Formula & Symmetry & Case & experiment & Functional & Result \\
\hline
ZnSnO$_3$ & No. 12 & - & - & GGA-PBEsol & unit-cell parameter a 11.12 Å; lattice constant b 3.218 Å; c-axis lattice parameter 8.183 Å \\
SiGe & No. 8 & - & - & GGA-PBEsol & unit-cell parameter a 13.03 Å; lattice constant b 3.930 Å; c-axis lattice parameter 6.805 Å \\
Sn$_3$GeO$_8$ & No. 47 & $\mathrm{P_{O}}$ (site 4 of 4), on 1 of 16 sublattice sites & - & GGA-PBEsol & unit-cell parameter a 3.245 Å; lattice constant b 6.680 Å; c-axis lattice parameter 6.748 Å; ⟨d⟩ from the doped site to its 3 NNs 2.395 Å; volume change per atom 5.544 % \\
BaSnO2 & P4mm & In substituting for Ba, 12.5% In & - & GGA-PBEsol & unit-cell parameter a 4.121 Å; c-axis lattice parameter 4.361 Å; ⟨d⟩ from the doped site to its 4 NNs 2.242 Å; volume change per atom 2.365 % \\
Pd2Si & P-62m & Bi substituting for Si (site 2 of 2), 11.1% Bi & - & GGA-PBEsol & unit-cell parameter a 6.617 Å; c-axis lattice parameter 3.435 Å; ⟨d⟩ from the doped site to its 9 NNs 2.656 Å; volume change per atom 4.221 % \\
D022 NbAl$_3$ & No. 139 & $\mathrm{Zr_{Nb}}$, on 1 of 9 sublattice sites & - & DFT-LDA & unit-cell parameter a 3.808 Å; c-axis lattice parameter 8.565 Å; ⟨d⟩ from the doped site to its 12 NNs 2.827 Å; volume change per atom 1.092 % \\
LuVS$_4$ & No. 141 & - & - & r²SCAN & unit-cell parameter a 8.793 Å; c-axis lattice parameter 7.188 Å; D$_{calc}$ 4.232 g/cm3; mean nearest-neighbour (NN) spacing 2.235 Å; average distance d$_{avg}$ from V to the 4 nearest atoms 2.129 Å \\
AlInN$_2$ & No. 160 & $\mathrm{C_{N}}$ (next to 3 Al and 1 In), C doping level: 7.14% & - & GGA-PBEsol & unit-cell parameter a 3.301 Å; c-axis lattice parameter 16.46 Å; ⟨d⟩ from the doped site to its 4 NNs 2.042 Å; volume change per atom 0.707 % \\
InGaSe2 & P-3m1 & - & - & PBE+D3(BJ) & unit-cell parameter a 3.893 Å; c-axis lattice parameter 32.82 Å; D$_{calc}$ 5.279 g/cm3; mean nearest-neighbour (NN) spacing 2.572 Å; average spacing between neighboring layers 8.206 Å \\
TaCo2 & R-3m & under +1% of biaxial strain in the (111) plane & - & GGA-PBEsol & unit-cell parameter a 4.739 Å; c-axis lattice parameter 11.44 Å \\
TiMoTe4 & P-6m2 & V substituting for Mo, 1 in 4 & - & rev-vdW-DF2 & unit-cell parameter a 3.639 Å; c-axis lattice parameter 13.64 Å; ⟨d⟩ from the doped site to its 6 NNs 2.709 Å; volume change per atom -0.121 % \\
ScBi$_2$AlO$_6$ & No. 148 & $\mathrm{Pb_{Bi}}$, on 1 of 8 sublattice sites & - & GGA-PBEsol & unit-cell parameter a 5.609 Å; c-axis lattice parameter 13.26 Å; ⟨d⟩ from the doped site to its 6 NNs 2.467 Å; volume change per atom -0.255 % \\
wurtzite LiF & No. 186 & - & - & r²SCAN & unit-cell parameter a 3.079 Å; c-axis lattice parameter 4.765 Å \\
KCu4S3 & P4/mmm & Br substituting for S (8-fold site), 1 in 12 & - & GGA-PBEsol & unit-cell parameter a 3.848 Å; c-axis lattice parameter 9.306 Å; ⟨d⟩ from the doped site to its 8 NNs 2.794 Å; volume change per atom 3.971 % \\
Mo$_2$STe$_3$ & No. 164 & - & - & rev-vdW-DF2 & unit-cell parameter a 3.439 Å; c-axis lattice parameter 27.31 Å \\
Se & No. 152 & - & a = 4.366, c = 4.959 Å (grey hexagonal) & GGA-PBEsol & unit-cell parameter a 4.029 Å; c-axis lattice parameter 5.132 Å \\
Ta$_5$Nb$_2$C$_7$ & No. 12 & $\mathrm{N_{C}}$ (site 2 of 4), N doping level: 7.14% & - & GGA-PBEsol & unit-cell parameter a 9.939 Å; lattice constant b 4.443 Å; c-axis lattice parameter 7.018 Å; ⟨d⟩ from the doped site to its 6 NNs 2.274 Å; volume change per atom -0.173 % \\
Ba$_2$SrSi$_6$ & No. 2 & $\mathrm{K_{Ba}}$, on 1 of 8 sublattice sites & - & GGA-PBEsol & unit-cell parameter a 4.008 Å; lattice constant b 5.182 Å; c-axis lattice parameter 10.56 Å; ⟨d⟩ from the doped site to its 18 NNs 3.653 Å; volume change per atom 0.128 % \\
HfVSi4 & Amm2 & - & - & GGA-PBE & unit-cell parameter a 3.605 Å; lattice constant b 3.566 Å; c-axis lattice parameter 13.81 Å; D$_{calc}$ 6.394 g/cm3; mean nearest-neighbour (NN) spacing 2.520 Å; minimum nearest-neighbour distance 2.400 Å \\
InGa5PAs5 & Cm & - & - & GGA-PBE & unit-cell parameter a 15.18 Å; lattice constant b 4.072 Å; c-axis lattice parameter 9.746 Å \\
Ga$_7$P$_5$As$_2$ & No. 8 & $\mathrm{Si_{P}}$ (site 5 of 5), on 1 of 15 sublattice sites & - & GGA-PBE & unit-cell parameter a 6.835 Å; lattice constant b 3.945 Å; c-axis lattice parameter 22.66 Å; ⟨d⟩ from the doped site to its 4 NNs 2.400 Å; volume change per atom 0.363 % \\
ScAl$_3$N$_4$ & No. 25 & - & - & GGA-PBE & unit-cell parameter a 3.190 Å; lattice constant b 6.457 Å; c-axis lattice parameter 4.500 Å \\
HfGeO$_4$ & No. 65 & $\mathrm{Al_{Ge}}$, on 1 of 4 sublattice sites & - & GGA-PBE & unit-cell parameter a 6.567 Å; lattice constant b 6.700 Å; c-axis lattice parameter 3.085 Å; ⟨d⟩ from the doped site to its 6 NNs 1.975 Å; volume change per atom -0.032 % \\
CuBiSCl$_2$ & No. 63 & - & a = 3.978, b = 12.763, c = 8.604 Å (orthorhombic Cmcm, precession-assisted 3D electron diffraction, on the paper's own axes) & GGA-PBE & unit-cell parameter a 4.078 Å; lattice constant b 13.10 Å; c-axis lattice parameter 8.451 Å; D$_{calc}$ 5.525 g/cm3; mean nearest-neighbour (NN) spacing 2.555 Å; minimum nearest-neighbour distance 2.276 Å \\